Simulation summary

ordered In0.5Al0.5P (P-4m2), pressure: 2 GPa; MS0; computed lowest direct bandgap: 1.938 eV; vs experimental value: In0.5Al0.5P (alloy, F-43m): smallest direct gap = 2.61 eV (film, 6e+17 carriers per cm³, p-type cladding layer in laser structure, photoreflectance)
barium technetium hydride (Ba2TcH7) (Cm), shear strain of +4.5% between the [001] and [010] directions; GGA-PBEsol (remark: doubtful: the cell may not be fully relaxed); shortest H–X distance (X in the first shell): 1.665 angstrom; maximum first-shell H–neighbour separation r_max: 1.968 angstrom
YNi3Cu2 intermetallic (P6/mmm), under biaxial strain of +0.75% in the (0001) plane; HSE; computed bandgap energy: 0.0 eV
zeta-Ti4N3; r²SCAN; a: 2.992 angstrom; cell length c: 28.91 angstrom; ρ: 5.190 g/cc; mean nearest-neighbour distance: 2.096 angstrom
BaMgGa3 (I-4m2); vdW-DF2; computed bandgap energy: 0.0 eV
Tl3ClBr2 (P-3m1); WC (remark: doubtful); electron effective mass: 0.34 m0
ordered Ta4CoSi0.5Ge0.5 (P422); PET-OMat-S (machine-learned potential); modulus of rigidity (Hill average): 84.75 GPa; Hill-averaged Young's modulus: 223.2 GPa; maximum zone-centre vibrational frequency of the computational cell: 413.4 1/cm; ΔE_mix vs. I422 Ta4CoSi and I422 Ta4CoGe: -1.877 meV per atom; Poisson's ratio (Voigt–Reuss–Hill average): 0.317; v_L (polycrystal): 4.698 km s⁻¹
beta-zirconium monosilicide, -1.2% axial strain in the [010] direction; HSE; frequency of the lowest Γ-point optical mode (negative values denote imaginary frequencies): 160.6 1/cm
BaB2HfO6 (R-3); r2SCANh; cell volume per atom: 13 A^3/atom; vs experimental value: BaB2HfO6 (R3c): volume = 13.00 Å³/atom (295 K, diffraction)
CrB-type yttrium monosilicide (Cmcm); r²SCAN; DOS near E_F (about ±0.2 eV): 0.480 states/eV per atom; Fermi-surface average of v_F: 4.745 10⁵ m/s
AgPtPd2 (P4/mmm); optB88-vdW; cell volume per atom: 16 A^3/atom
RuPtAgAl3 intermetallic (Amm2); GGA-PBEsol; cell volume per atom: 15 A^3/atom